First-principles data

1. platinum monobismuthide in P63/mmc, keeping the PtSb lattice: WC calculated E_g 0.00 eV [experiment: unstrained PtBi (B8_1, P63/mmc): band gap 0 eV (a metal, no gap)]
2. BiAlMg2O6 in R3, (0001) in-plane biaxial strain of +0.8%: MACE-MPA-0 (machine-learned potential) strain energy 1.455 meV per atom, average in-plane stress (σ_xx + σ_yy)/2 (tensile > 0) 2.607 GPa
3. Cu3AsSe4 in Pc: TM (remark: doubtful: it includes the strain energy of another functional's geometry) ΔH_f -0.01 eV per atom [experiment: Cu3AsSe4 (I-42m): formation enthalpy -150 kJ/mol (at 298 K, by electromotive force measurements)]
4. Ga4P3As in I-42m: HSE06 calculated lowest direct band-gap energy E_dir 2.247 eV, median optical transition energy 5.328 eV